Simulation summary

Calculations on GaAl₄As₂Sb₃ [I4̄m2, No. 119] (ε_biax = -1% in the (001) plane) with PBEsol yield an electron band mass of 0.18 m₀.
Calculations on SrMg₂P₂ [I4/mmm, No. 139] with TASK yield an electron band mass of 0.29 m₀.
With HSE06, we obtain for Hf2ZrCr3N6 [P-62m] a calculated band gap Eg of 0.00 eV.
Calculations on quadruple perovskite YV₄Cu₃O₁₂ with LDA yield a calculated band gap Eg of 0.00 eV.
Calculations on USi₃ [Pm3̄m, No. 221] with HSE06 yield a volume of 15.9 A^3/atom. Measurements on USi3 (Pm-3m) find a volume of 16.44 Å³/atom (diffraction).
With PBEsol+SOC, we obtain for Gd₆TaO₁₂ [R3̄, No. 148] a net magnetic moment μ of 2.14 μ_B/atom.
With HSE06, we obtain for KBe₄As₃ [P4/mmm, No. 123] a calculated band gap Eg of 1.02 eV.
Calculations on C4H9NO4Se [Pc] (at 3 GPa) with B3PW91 yield a calculated Eg^dir of 5.377 eV.
With BEEF-vdW, we obtain for In₄PbGe₃Te₄ [Pm, No. 6] (ε_biax = +2.25% in the (001) plane) an average in-plane stress (σxx + σyy)/2 (tensile > 0) of 1.338 GPa.
Calculations on Ba₃Ga₃Si₂SbO₁₄ [P321, No. 150] with HSE06 yield a calculated band gap Eg of 5.37 eV.
Calculations on AcMnTeO₆ [P312, No. 149] with HSE03 yield a net magnetic moment μ of 0.44 μ_B/atom.
With PBEsol, we obtain for RbCuMgS₂ [Cmme, No. 67] (remark: without LO-TO splitting) a maximum zone-center phonon frequency (no LO-TO splitting) of 409 cm⁻¹.
With PBEsol, we obtain for BaCo₂Si [P6₃/mmc, No. 194] an elastic modulus C13 of 3.81 GPa, an elastic modulus C33 of 102.7 GPa, an elastic modulus C44 of 12.59 GPa, a largest local spin magnetic moment μ_spin of 0.872 Bohr magnetons, a Poisson's ratio (Hill) of 0.274 and a longitudinal wave velocity of the polycrystalline aggregate of 4.102 km s⁻¹.
With optB88-vdW, we obtain for 4H-SiC (P63mc (form 2) before relaxation) (remark: doubtful: it includes the strain energy of another functional's geometry) a total energy with respect to the R3m structure of 0.06 meV/atom.
Calculations on LiScNiSi [F4̄3m, No. 216] with HSE06 yield a calculated band gap Eg of 0.94 eV.
With r2SCAN, we obtain for WNi₃ [P4/mmm, No. 123] an electronic density of states near the Fermi level (within about 0.2 eV) of 1.290 states/eV per atom and an average Fermi velocity of 2.569 10⁵ m/s.
Calculations on Ni3AuCu2Sn2 [Amm2] (+3% uniaxial strain along [001]) with PBEsol yield an electronic density of states near the Fermi level (within about 0.2 eV) of 0.555 states/eV per atom, a strain energy per atom of 3.848 meV/atom and a uniaxial tensile stress (negative in compression) of 3.117 GPa.
With HISS, we obtain for Ba₃Ga₂Ge₂ [Immm, No. 71] (remark: without LO-TO splitting) a maximum zone-center phonon frequency (no LO-TO splitting) of 252 cm⁻¹.
With PBEsol+DMFT, we obtain for Nb₁₂MoW₃ [I4/mmm, No. 139] (+1% (001) biaxial strain, out-of-plane dimension fixed) a largest persistent d-electron local moment in the paramagnet of 0.135 Bohr magnetons, a max. instantaneous d moment of 1.771 Bohr magnetons and an effective mass enhancement of 1.093.
With PBEsol, we obtain for SrRuCoO₆ [P312, No. 149] a largest local spin magnetic moment μ_spin of 0.626 Bohr magnetons.
Calculations on Mo₂WGe₂ [P4/mbm, No. 127] (constrained to the Ti₂WGe₂ lattice) with HSEsol yield an electronic density of states near the Fermi level (within about 0.2 eV) of 0.502 states/eV per atom.
Calculations on Ga₇As₄Sb₃ [R3, No. 146] with PBEsol0 yield a calculated Eg^dir of 1.824 eV.
Calculations on Na2MgTiS4 [I-42m] with PET-MAD-S 1.6+D3(BJ) (machine-learned potential) yield a K0 of 36 GPa.
With HSE06, we obtain for Mn2CrSiS6 [R3] a net magnetic moment μ of 1.20 μ_B/atom.